According to LDA, HfCs2Br5I (#107) (remark: doubtful: it includes the strain energy of another functional's geometry) has a ΔHf of -1.91 eV per atom.

According to PET-MAD-S 1.6 (machine-learned potential), neutral antisite chlorine on the astatine sublattice (Cl_At) in La2Cl5At (#6) (relative to the pure elements, supercell of 32 atoms) has a formation energy of -1.65 eV.

At the TM level, a neutral native silver interstitial (Ag_i) in VAg3S3Se (#160) (32 atoms per supercell) shows a calculated largest Eg near the Fermi energy of 0.575 eV and a calculated occupied-unoccupied gap of 0.000 eV.

At the LDA level, InPd2BaGe (#129) shows an electronic density of states near the Fermi level (within about 0.2 eV) of 0.613 states/eV per atom.

According to r²SCAN, platinum at the copper position (Pt_Cu) (next to 6 Ag and 6 Cu) in Cu7Ag2 (#148) (1-in-28 replacement) has a ΔE_sub of -0.37 eV.

At the r2SCAN+rVV10 level, neutral antisite yttrium on the copper sublattice (Y_Cu) in CuY3O (#63) (30 atoms per supercell) shows an electronic density of states near the Fermi level (within about 0.4 eV) of 0.745 states/eV per atom.

At the r²SCAN level, Er substituting for Nb in palmierite-type Ba3Nb2O8 (R-3m) (1 in 4) shows a total magnetic moment per cell of 5 Bohr magnetons and a highest spin magnetic moment among all atomic sites of 3.174 Bohr magnetons.

According to HSE, sulfur at the oxygen position (S_O) (next to 1 Lu and 2 Ta) in LuTaO4 (lutetium tantalate) (#12) (1-in-24 replacement) has an a-axis lattice constant of 13.67 Å, a lattice parameter b of 3.938 Å, a unit-cell parameter c of 7.059 Å, an average nearest-neighbor distance at the 3-coordinate dopant site of 2.475 Å and a relative change in volume per atom of 2.502 %.

According to MACE-MPA-0 (machine-learned potential), Hg2Cd2SiGeSe8 (#5) has a polycrystalline shear modulus in the Voigt-Reuss-Hill approximation of 14.25 GPa, an aggregate Young's modulus Y (VRH) of 36.68 GPa, a max. Γ phonon freq. (computed cell) of 371.8 cm-1, a formation energy referenced to the I-4 phases of CdHgGeSe4 and CdHgSiSe4 of 0.011 meV atom⁻¹, a ν (Hill average) of 0.287 and a longitudinal wave speed cL in a polycrystal of 2.884 km/s.

According to N12, Sr4O3 (#215) has a calculated bandgap energy of 0.39 eV.

At the r²SCAN level, gallium at the indium position (Ga_In) in InTi2N (#166) (1-in-7 replacement) shows an electronic density of states near the Fermi level (within about 0.4 eV) of 0.531 states/eV per atom.

According to vdW-DF-C09, a neutral silver vacancy (V_Ag) in AgNi4Zr (#216) (24 atoms per supercell) has an electronic density of states near the Fermi level (within about 0.4 eV) of 0.821 states/eV per atom.

According to HISS, the GaY2Si2(100) surface (#71) (slab thickness = 4.0 Å) has a WF of 3.34 eV.

At the HSE level, the NiAgK2Br6(10-10) surface (#148) (slab thickness = 6.3 Å) (remark: doubtful) shows an ionization potential of 6.89 eV.

At the optB86b-vdW level, the Al3PtCo2(101) surface (#123) (slab thickness = 10.7 Å) (remark: doubtful: it includes the strain energy of another functional's geometry) shows a specific surface energy of 2.55 J/m².

According to r2SCAN+SOC, tin at the antimony position (Sn_Sb) (next to 4 Al) in Al3In2As3Sb2 (#44) (1-in-10 replacement) (remark: doubtful: it includes the strain energy of another functional's geometry) has a ΔE_sub of 1.47 eV.

According to PET-OMat-S (machine-learned potential), the Al3NiY(001) surface (#62) (slab thickness = 5.3 Å) has a specific surface energy of 1.52 J/m².

According to r2SCAN+D3(BJ)-ATM, TiAu2 (I4/mmm) has a volume per atom of 16.7 Å^3/atom. When it is measured, the volume is 16.74 Å³/atom (diffraction).

According to PBEsol+DMFT, antimony at the vanadium position (Sb_V) (12-fold site) in V5S4 (#87) (1-in-15 replacement) has a largest persistent d-electron local moment in the paramagnet of 0.317 Bohr magnetons and a max. instantaneous d moment of 1.892 Bohr magnetons.

According to r²SCAN, gold at the platinum position (Au_Pt) in gamma′-AlPt3 (1-in-24 replacement) has an electronic density of states near the Fermi level (within about 0.4 eV) of 0.567 states/eV per atom.

According to MACE-MPA-0 (machine-learned potential), neutral antisite aluminum on the iron sublattice (Al_Fe) in AlPd6Fe (#123) (relative to the pure elements, supercell of 32 atoms) has a formation energy of -2.04 eV.

According to TM, zinc at the silicon position (Zn_Si) in stannite HgCu2SiTe4 (1-in-4 replacement) (remark: doubtful: it includes the strain energy of another functional's geometry) has a ΔE_sub of -0.04 eV.

According to GGA-PBEsol, lead at the aluminum position (Pb_Al) in AlIn2BP4 (#38) (1-in-4 replacement) (remark: doubtful) has a ΔE_sub of 2.24 eV.

According to r²SCAN, cadmium at the silver position (Cd_Ag) in SnAg3Y3Se8 (#166) (1-in-6 replacement) has an a-axis lattice constant of 8.210 Å, a unit-cell parameter c of 19.61 Å, an average nearest-neighbor distance at the 6-coordinate dopant site of 2.846 Å and a relative change in volume per atom of -0.106 %.

According to LDA, the ZnHgCdS3(100) surface (#4) (slab thickness = 18.1 Å) has a calculated bandgap energy of 1.01 eV.

At the HSEsol level, the (001) surface plane of ZnO (zinc oxide) (#61) (slab thickness = 8.4 Å) shows an EA of 4.19 eV. As measured, ZnO (P63mc) has an electron affinity of 4.5 eV.

According to PBEsol+D3(BJ), rock-salt indium nitride (remark: doubtful: the gap is so narrow that the bands may be crossed or inverted) has a calculated bandgap energy of 0.04 eV. In the lab, InN (wurtzite, P63mc) shows a band gap of 0.7 eV (298 K, approximate).

According to LDA, the HgCs4P2(11-20) surface (#166) (slab thickness = 15.3 Å) has a calculated bandgap energy of 0.41 eV.

According to r2SCAN+SOC, a neutral aluminum vacancy (V_Al) in Al3AuCa3Ge2 (#157) (relative to the pure elements, supercell of 27 atoms) (remark: doubtful: it includes the strain energy of another functional's geometry) has a formation energy of 1.31 eV.

According to GGA-PBEsol, the (100) surface of Au2AgIn2 (Pmmn) (9.2 Å film) has a mean NN distance of 2.773 Å, a vertical distance between the film's topmost and bottommost nuclei of 7.143 Å and a shortest interatomic distance of 2.729 Å.

According to GGA-PBEsol, the PdBa2PH(010) surface (#11) (slab thickness = 8.8 Å) has an EA of 1.74 eV.

At the HSE level, Sc3Ru2Ni (P4/mmm) shows an electronic density of states near the Fermi level (within about 0.4 eV) of 0.374 states/eV per atom.